{"formula": "zinc-blende InAs", "sg": "F-43m", "xc": "GFN1-xTB (tight binding)", "volume [Å³/atom]": 28.2, "lab value": "volume = 27.79 Å³/atom (diffraction)"}
{"formula": "K2Br3", "sg": "No. 167", "case": "pressurized to 8 GPa", "xc": "GGA-PBE", "volume [Å³/atom]": 26.8}
{"formula": "L12 TiCo3", "sg": "No. 221", "xc": "GGA-PBE", "volume [Å³/atom]": 11.7, "lab value": "volume = 11.80 Å³/atom (diffraction)"}
{"formula": "ScGa2AlO6", "sg": "No. 8", "case": "ε_biax = +3% in the (001) plane", "xc": "LDA", "volume [Å³/atom]": 10.9}
{"formula": "V3Ge", "sg": "No. 194", "xc": "PET-OMat-S (machine-learned potential)", "volume [Å³/atom]": 13.7, "lab value": "V3Ge (Pm-3n): volume = 13.65 Å³/atom (diffraction)"}
{"formula": "In2GaN3", "sg": "P-3m1", "xc": "LDA", "volume [Å³/atom]": 11.2}
{"formula": "monoclinic Y2O3", "sg": "C2/m", "xc": "GGA-PBE", "volume [Å³/atom]": 14.0, "lab value": "Y2O3 (Ia-3): volume = 15.07 Å³/atom (298 K, diffraction)"}
{"formula": "Pb2CdCl6", "sg": "P3m1", "xc": "LDA", "volume [Å³/atom]": 26.2}
{"formula": "SrNbSbS6", "sg": "No. 149", "xc": "MACE-MPA-0 (machine-learned potential)", "volume [Å³/atom]": 26.0}
{"formula": "CdCl2", "sg": "No. 164", "xc": "PBE+D3(BJ)", "volume [Å³/atom]": 25.1, "lab value": "CdCl2 (R-3m): volume = 24.94 Å³/atom (diffraction)"}
{"formula": "Cu2ZnO4", "sg": "No. 141", "xc": "revPBE+D3(BJ)", "volume [Å³/atom]": 10.9}
{"formula": "Sn6SSe5", "sg": "Amm2", "case": "-2% biaxial strain in the (001) plane", "xc": "rev-vdW-DF2", "volume [Å³/atom]": 25.5}
{"formula": "WTiO4", "sg": "Pmmm", "xc": "r²SCAN", "volume [Å³/atom]": 10.9}
{"formula": "InAlO3", "sg": "No. 74", "case": "ε_biax = -2% in the (010) plane", "xc": "GGA-PBE", "volume [Å³/atom]": 10.1}
{"formula": "AlTaO4", "sg": "C2/m", "case": "-1.5% uniaxial strain along [010]", "xc": "GGA-PBEsol", "volume [Å³/atom]": 11.7, "lab value": "unstrained AlTaO4 (C2/m): volume = 11.73 Å³/atom (diffraction)"}
{"formula": "TiMoAl4", "sg": "No. 38", "xc": "PW91", "volume [Å³/atom]": 15.8}
{"formula": "zinc-blende BP", "sg": "F-43m", "case": "-1.5% biaxial strain in the (001) plane", "xc": "GGA-PBEsol", "volume [Å³/atom]": 11.3, "lab value": "unstrained BP (F-43m): volume = 11.77 Å³/atom (diffraction)"}
{"formula": "wurtzite CdSe", "xc": "GGA-PBEsol", "volume [Å³/atom]": 28.0, "lab value": "volume = 28.05 Å³/atom (diffraction)"}
{"formula": "Cu3Al", "sg": "No. 59", "xc": "GGA-PBE", "volume [Å³/atom]": 12.5}
{"formula": "ordered Si0.5Sn0.5", "sg": "No. 186", "xc": "r²SCAN+rVV10", "volume [Å³/atom]": 27.1}
{"formula": "Si2GeO6", "sg": "No. 5", "case": "uniaxial [100] strain of -1.5%", "xc": "GGA-PBE", "volume [Å³/atom]": 13.5}
{"formula": "Hf3O", "sg": "No. 149", "xc": "GGA-PBEsol", "volume [Å³/atom]": 16.7}
{"formula": "Sc2AlN3", "sg": "Immm", "case": "-3% biaxial strain in the (001) plane", "xc": "LDA", "volume [Å³/atom]": 9.6}
{"formula": "Ga3AlAs3Sb", "sg": "No. 156", "case": "ε_biax = -1.2% in the (10-10) plane", "xc": "GGA-PBEsol", "volume [Å³/atom]": 23.9}
{"formula": "IrIn3", "sg": "P42/mnm", "xc": "GGA-PBEsol", "volume [Å³/atom]": 22.3}
{"formula": "ordered Sn0.3Si0.7", "sg": "No. 160", "case": "ε_biax = +1.5% in the (0001) plane", "xc": "GGA-PBEsol", "volume [Å³/atom]": 24.6}
{"formula": "PdAu3Sn", "sg": "No. 156", "case": "ε_biax = -0.75% in the (0001) plane", "xc": "r²SCAN", "volume [Å³/atom]": 19.6}
{"formula": "Cr3CuZn4", "sg": "No. 229", "xc": "GGA-PBE", "volume [Å³/atom]": 14.1}
{"formula": "Al2Te3", "sg": "Cc", "xc": "PET-OMat-S+D3(BJ) (machine-learned potential)", "volume [Å³/atom]": 31.0}
{"formula": "HfZrTi2O8", "sg": "No. 25", "case": "uniaxial [001] strain of +3.6%", "xc": "GGA-PBEsol", "volume [Å³/atom]": 12.8}
{"formula": "Au2In3Sb", "sg": "No. 160", "case": "ε_biax = -1.5% in the (0001) plane", "xc": "PET-OMAD-S (machine-learned potential)", "volume [Å³/atom]": 23.8}
{"formula": "IrCu2", "sg": "No. 139", "case": "ε_biax = -1.5% in the (110) plane", "xc": "CHGNet 0.3.0 (machine-learned potential)", "volume [Å³/atom]": 12.9}